Relaxed structures from a DFT study of Be on Ge's site in GeSe (Pnma)

They can include metastable forms and reference structures, such as a clean host or a free molecule. Learned potentials proposed many of the starting structures, and made any amorphous part.

A periodic cell (BeGe23Se24, charge +1, net moment 1 μB), relaxed in DD-RSH-CAM:
48
Lattice="0 -3.7969 -9.0978 0 -11.3908 0 -10.9665 0 -4.5489" pbc="T T T"
Ge -9.837 -10.507 -13.034
Ge -9.863 -6.585 -13.05
Se -9.313 -8.53 -11.443
Se -9.225 -4.763 -11.364
Se -9.206 -12.289 -11.332
Ge -6.679 -12.183 -10.966
Ge -6.766 -8.464 -10.967
Ge -6.702 -4.755 -11
Be -10.183 -2.833 -11.012
Ge -1.405 -4.737 -9.641
Se -7.006 -6.6 -9.253
Se -6.934 -2.802 -9.305
Se -7.027 -10.335 -9.239
Se -3.864 -12.369 -9.097
Se -3.754 -8.609 -9.054
Se -3.889 -4.844 -9.12
Ge -9.506 -10.395 -8.801
Ge -9.49 -6.639 -8.824
Ge -9.358 -2.807 -8.653
Ge -4.774 -2.91 -7.683
Ge -4.161 -10.515 -7.383
Ge -4.179 -6.729 -7.396
Se -9.212 -12.305 -7.099
Se -9.25 -8.504 -7.077
Se -9.293 -4.718 -7.091
Se -1.691 -6.638 -6.777
Se -1.683 -10.479 -6.743
Se -1.391 -2.846 -6.628
Ge -6.799 -12.242 -6.203
Ge -6.833 -8.586 -6.219
Ge -6.902 -4.715 -6.205
Ge -1.329 -8.54 -5.104
Ge -1.326 -12.288 -4.963
Ge -1.35 -4.809 -5.001
Se -7.424 -10.436 -4.665
Se -3.814 -12.412 -4.568
Se -7.347 -6.642 -4.607
Se -7.365 -2.787 -4.614
Se -3.802 -8.575 -4.543
Se -3.842 -4.768 -4.533
Ge -4.173 -10.504 -2.905
Ge -4.15 -6.697 -2.857
Ge -4.155 -2.887 -2.835
Se -1.708 -10.479 -2.267
Se -1.68 -6.692 -2.202
Se -1.682 -2.866 -2.227
Ge -1.349 -8.602 -0.565
Ge -1.308 -4.773 -0.564
